Computed values

| Compound | Symmetry | Case | Theory | Remark | Result | measured |
|---|---|---|---|---|---|---|
| CoNiP2 | P-3m1 | - | SevenNet-0 (machine-learned potential) | - | E_f -0.52 eV per atom | - |
| In2 N1 Sb1 | P-4m2, no. 115 | - | r2SCAN+D4 | doubtful: it includes the strain energy of another functional's geometry | E_f 0.16 eV per atom | - |
| Co-Rh-Ni-Cu compound CoRhNi2Cu2 | P3m1, no. 156 | 2 + 2 superlattice | GGA-PBEsol | - | mean atomic volume 11.4 Å^3/atom | - |
| WGeSi | I4mm | - | SevenNet-l3i5 (machine-learned potential) | - | elastic stiffness coefficient c44 108.8 GPa | - |
| wurtzite indium monoarsenide | - | - | SevenNet-0 (machine-learned potential) | - | mean atomic volume 29.6 Å^3/atom | InAs (F-43m): volume = 27.79 Å³/atom (diffraction) |
| ordered Cd0.5Hg0.5S | P3m1, no. 156 | 2 + 2 superlattice | CHGNet 0.3.0 (machine-learned potential) | - | mean atomic volume 26.6 Å^3/atom | - |
| ordered Cd0.5Zn0.5Te | P3m1, no. 156 | - | GGA-PBEsol | - | lattice parameter a 4.410 angstrom; unit-cell parameter c 7.302 angstrom; density 5.846 g/cc; mean nearest-neighbour distance 2.673 angstrom; avg. distance from Cd to its 4 NNs 2.771 angstrom | - |
| titanium(IV) selenide (TiSe2) | - | sheet | GGA-PBE | - | computed band gap E_g 0.49 eV | - |
| Co-Pt-Ni-Cu compound CoPtNi4Cu2 | P3m1, no. 156 | 1 + 1 superlattice | PET-OMat-S (machine-learned potential) | - | elastic stiffness coefficient c44 52.97 GPa; ν_H 0.329; polycrystalline longitudinal elastic wave velocity v_l 5.160 km s⁻¹; S-wave velocity of the polycrystalline material 2.607 km s⁻¹; Debye characteristic temperature from elastic data 381.3 K | - |
| BP | - | sheet, two layers, turned 180°, B over a hollow | LDA | - | computed minimum direct band gap 0.289 eV | - |
| In1 S1 Sc1 Te2 | - | sheet, two layers, turned 180°, S over a deeper Te | GGA-PBE | doubtful | ionization potential (IP) 4.87 eV | - |
| Co-Ni-Pt-Cu compound CoNiPtCu3 | P3m1, no. 156 | 1 + 1 superlattice | MACE-MPA-0 (machine-learned potential) | - | elastic stiffness coefficient c44 50.98 GPa; maximum zone-centre vibrational frequency of the computational cell 251.3 1/cm; ν_H 0.330; polycrystalline longitudinal elastic wave velocity v_l 4.749 km s⁻¹; S-wave velocity of the polycrystalline material 2.392 km s⁻¹; Debye characteristic temperature from elastic data 344.1 K | - |
| HfZrC2 | P-6m2 | - | GGA-PBE | - | E_f -0.78 eV per atom | - |
| Al1 B1 P4 Sc2 | Pm, no. 6 | - | PET-OMAD-S (machine-learned potential) | - | maximum zone-centre vibrational frequency of the computational cell 637.7 1/cm | - |
| nickel tin antimonide (Ni3Sn2Sb2) | Cm, no. 8 | - | r²SCAN | doubtful: it includes the strain energy of another functional's geometry | E_f -0.17 eV per atom | - |
| ordered CdPbS0.5Se0.5Te | Pm, no. 6 | 1 + 1 superlattice | LDA | doubtful: the gap is so narrow that the bands may be inverted | hole conductivity effective mass (directional harmonic mean) 0.166 m₀ | - |
| Ge1 Sb2 Se4 | - | sheet | LDA | doubtful: it includes the strain energy of another functional's geometry | E_f -0.18 eV per atom | - |
| ordered Mg0.5Zn0.5S0.25Se0.25Te0.5 | P4mm, no. 99 | 1 + 1 superlattice | MACE-MPA-0 (machine-learned potential) | - | maximum zone-centre vibrational frequency of the computational cell 282.3 1/cm | - |
| ordered Cd0.75Zn0.25S0.5Te0.5 | Pm, no. 6 | - | WC | doubtful: the gap is so narrow that the bands may be inverted | hole conductivity effective mass (directional harmonic mean) 0.148 m₀ | - |
| cadmium indium aluminum sulfide (CdInAlS4) | - | sheet, two layers, turned 180°, S over S | PBE+D3(BJ) | - | binding energy per unit area between the two layers 0.172 J m-2 | - |
| A15 Nb3Au | - | - | SCAN | doubtful: it includes the strain energy of another functional's geometry | E_f -0.25 eV per atom | - |
| yttrium gallium carbide (Y3GaC) | Pm-3m, no. 221 | - | SevenNet-l3i5 (machine-learned potential) | - | mean atomic volume 23.1 Å^3/atom | - |
| tantalum tungsten sulfide (TaWS4) | P-6m2, no. 187 | - | r²SCAN | doubtful: it includes the strain energy of another functional's geometry | E_f -1.06 eV per atom | - |
| As1 Ga1 In1 N1 | Pm, no. 6 | 1 + 1 superlattice | MACE-MPA-0 (machine-learned potential) | - | Debye characteristic temperature from elastic data 258.7 K | - |
| S1 Se1 Ta1 | - | sheet | MACE-MPA-0 (machine-learned potential) | doubtful: it includes the strain energy of another functional's geometry | E_f -0.95 eV per atom | - |
| SiGeN2O | Cm | 1 + 1 superlattice | PBE+D3(BJ) | - | computed band gap E_g 3.70 eV | - |
| magnesium platinum thallium silicide (MgPtTlSi) | P63mc, no. 186 | - | LAK | doubtful: it includes the strain energy of another functional's geometry | E_f -0.31 eV per atom | - |
| ordered In0.5Ga0.5S | - | sheet | BLYP+D3 | doubtful | CBM depth below vacuum 4.13 eV | - |
| TaNbW4 | Cmmm | 1 + 1 superlattice | PW91 | - | mean density of states in a window of roughly ±0.4 eV centred on E_F 0.477 states/eV per atom | - |
| 2H-copper(I) gallium oxide | - | - | GGA-PBEsol | - | E_f -1.38 eV per atom | - |
| cadmium diiodide (CdI2) | - | sheet, two layers, parallel, I over a deeper I | PBE+D3(BJ) | - | ionization potential (IP) 6.25 eV | - |
| C1 Co3 Zn1 | Pm-3m, no. 221 | - | GGA-PBE | - | mean density of states in a window of roughly ±0.4 eV centred on E_F 0.928 states/eV per atom; spin polarization near E_F -28.72 %; maximum spin magnetic moment on a single atom 0.397 Bohr magnetons | - |